First-principles data

[DFT (LDA)] rock-salt SnTe [Fm3̄m, No. 225]: V/N = 30 Å^3/atom; vs experimental value: volume 31.11 Å³/atom (diffraction)
[HSE06+D3(BJ)] SSeZr [P3m1, No. 156]: calculated band-gap energy = 1.0 eV; vs experimental value: SSeZr (alloy, P-3m1): band gap 1.32 eV (optical absorption)